Calculated properties

| Compound | Space group | Theory | V/N [Å3/atom] | measured |
|---|---|---|---|---|
| Pd5Al2Ge | Pbam, #55 | DFT (r2SCAN) | 15 | - |
| ScGe3 | Pm-3m, #221 | DFT (r2SCAN) | 18 | - |
| Hf2MoGa5 | I4/mmm, #139 | DFT (r2SCAN) | 17 | - |
| Sr3Au4Sn2 | C2/m, #12 | DFT (r2SCAN) | 26 | - |
| KCdSb | Pnma, #62 | r²SCAN+rVV10 | 30 | - |
| KInSiS4 | Cmcm, #63 | r²SCAN+rVV10 | 27 | - |
| Rb2AgLuF6 | Fm-3m, #225 | DFT (r2SCAN) | 18 | - |
| NbMo6 | R-3m | DFT (r2SCAN) | 16 | - |
| SrZnV(PO4)2 | P-1, #2 | r²SCAN+U | 12 | - |
| ScAu2Ge | Cmcm, #63 | DFT (r2SCAN) | 18 | - |
| WMo3 | Cmcm, #63 | DFT (r2SCAN) | 16 | - |
| C30H22 | P-1, #2 | r²SCAN+rVV10 | 10 | volume = 9.78 Å³/atom (93 K, diffraction) |
| Ba8As3PBr4 | R-3m, #166 | r²SCAN+rVV10 | 38 | - |
| MoFeIr2 | I4/mmm | DFT (r2SCAN) | 14 | - |
| CaHf15O31 | P1, #1 | DFT (r2SCAN) | 11 | - |
| Zr2FeGa8 | P4/mmm, #123 | DFT (r2SCAN) | 16 | - |
| CsLiYI5 | C2/c, #15 | r²SCAN+rVV10 | 44 | - |
| CrVTe4 | C2/m, #12 | r²SCAN+rVV10 | 26 | - |
| Ba2MgIn3 | Cm | DFT (r2SCAN) | 33 | - |
| Sc6SiTe3S2 | C2/m | DFT (r2SCAN) | 22 | - |
| FrUCl6 | R-3m | r²SCAN+U | 35 | - |
| CaSb4Te7 | P-3m1, #164 | r²SCAN+rVV10 | 33 | - |
| K3MgCd2Cl9 | P-3m1 | r²SCAN+rVV10 | 26 | - |
| KNaF2 | R-3m, #166 | DFT (r2SCAN) | 15 | - |